Calculated properties

* TiCuSi (Pnma), (210) surface: DFT (r2SCAN) non-dissociative NH$_3$ adsorption energy with the r2SCAN functional -1.31 eV
* CaSnF$_6$ (R$\bar{3}$, no. 148): DD-RSH-CAM calculated E$_g$ (DD-RSH-CAM) 12.72 eV
* CaCu$_2$Sn$_2$ (C2/m, no. 12), (40$\bar{1}$) slab: RPBE (remark: on (40−1), next to Cu) RPBE energy barrier for dissociative chemisorption of H$_2$(g) 1.05 eV, RPBE transition-state energy for H$_2$ dissociation 1.05 eV, DFT-RPBE energy of side-by-side H$_2$ dissociation products 0.78 eV
* MnZrO$_3$ (R$\bar{3}$, no. 148), elements: metals: r²SCAN+U minimum site-exchange energy of two unlike atoms 0.40 eV
* Ba8AuSb5 (I-4): r²SCAN+rVV10 net magnetic moment μ 0.00 μB/atom
* Hf2InC MAX phase (P63/mmc): DFT (PBEsol) bulk modulus B 140 GPa
* Pb$_3$SiO$_5$ (P2$_1$, no. 4): QSGW with the vertex vertex-corrected QSGW band gap 4.38 eV, minimum direct band gap from QSGW with vertex corrections 4.46 eV
* Ag$_2$InAlSe$_4$ (I$\bar{4}$, no. 82): HSE06+D3 mean atomic volume 25.2 Å^3/atom
* Nd5Ni6In11 (Cmmm), (110) surface, no spin: DFT (r2SCAN) work function Φ 3.44 eV
* α-Ge$_3$N$_4$, point defect Mn$_{\mathrm{Ge}}$: r²SCAN, against HSE06's band edges donor level below the CBM 2.43 eV, acceptor ionization energy 2.23 eV, deepest defect energy level (above the VBM or below the CBM, whichever is closer) 1.57 eV
* KMoN$_2$ (I$\bar{4}$2d, no. 122): DFT (r2SCAN) bulk modulus B 55 GPa
* mullite-type Bi$_2$Fe$_4$O$_9$, (100) slab: DFT (r2SCAN) non-dissociative H$_2$O adsorption energy with the r2SCAN functional -0.92 eV
* Pb$_2$Ti$_3$O$_8$ (C2/m, no. 12), point defect Na$_{\mathrm{i}}$: the study of a defect in HSE06 (with r²SCAN+rVV10's lattice and size correction) HSE06 donor charge transition level below the conduction band minimum 0.40 eV, deepest defect level from the nearest band edge (HSE06) 0.40 eV
* Ga$_2$GeO$_5$ (Pnnm, no. 58): hybrid DFT (HSE06) calculated smallest direct band-gap energy E$_g$,dir 4.50 eV, calculated electronic band gap E$_g$ with SOC included 4.50 eV, ρ 4.92 g cm⁻³, decomposition energy ΔE$_d$ (compound minus competing phases) -4 meV atom⁻¹; vs experiment: density = 4.98 g/cm³
* NiV2O6 (P-1), (110) surface: r²SCAN+U γ$_{surf}$ 0.56 J/m²
* Mg2AsN3 (Cmc21): DFT (r2SCAN) formation energy from the elements -0.66 eV atom⁻¹
* AgCd$_2$GaS$_4$ (P2, no. 3), (101) slab: DFT (r2SCAN) γ$_{surf}$ 0.46 J/m²
* Ta$_2$Cr (I4/mmm, no. 139): DFT (LDA) bulk modulus B 235 GPa
* RbSmGeSe4 (P212121): HSE06+D3 formation energy from the elements -1.34 eV atom⁻¹
* SrLa$_3$Te$_4$ (Cmmm, no. 65): r²SCAN+rVV10 net magnetic moment μ 0.00 μB/atom
* Ca$_2$ZnP$_2$ (Cmc2$_1$, no. 36): DFT (r2SCAN) mean atomic volume 22.0 Å^3/atom
* Sc$_3$Pd$_4$ (R$\bar{3}$, no. 148), (14$\bar{5}$0) slab: RPBE adsorption energy of atomic oxygen at the GGA-RPBE level -2.04 eV, adsorption energy of CO calculated with the RPBE functional -1.16 eV, ΔE(*O) − ΔE(*CO) (GGA-RPBE) -0.88 eV
* Y$_2$Rh$_2$In (P4/mbm, no. 127), (201) slab, slab: large: DFT (r2SCAN) r²SCAN adsorption energy of O -1.838 eV
* Tm$_2$(CN$_2$)$_3$ (R$\bar{3}$c, no. 167), (11$\bar{2}$0) slab: r²SCAN+rVV10 γ$_{surf}$ 0.84 J/m²
* chalcopyrite CuAlS$_2$ (I$\bar{4}$2d, no. 122): DFT (r2SCAN) mean atomic volume 18.4 Å^3/atom; vs experiment: volume = 18.38 Å³/atom (diffraction)
* L12 Co$_3$Pt, (211) slab: DFT (r2SCAN) work function Φ 4.70 eV
* Ca4Bi2O9 (P-3c1): DFT (r2SCAN) calculated bandgap 2.09 eV
* Zr$_4$RuPd (P4/mmm, no. 123), (103) slab: DFT (r2SCAN) work function Φ 4.01 eV
* SrGaGe$_2$ (P$\bar{3}$m1, no. 164): DFT (r2SCAN) net magnetic moment μ 0.00 μB/atom
* GdGa$_3$ (P6$_3$/mmc, no. 194), (10$\bar{1}$1) slab: DFT (r2SCAN) work function Φ 4.13 eV
* AlSi$_{31}$O$_{64}$ (C2, no. 5): DFT (r2SCAN) (remark: the magnetic order is undecided) net magnetic moment μ 0.01 μB/atom
* OsGa3 (P42/mnm): hybrid DFT (HSE06) calculated bandgap 1.13 eV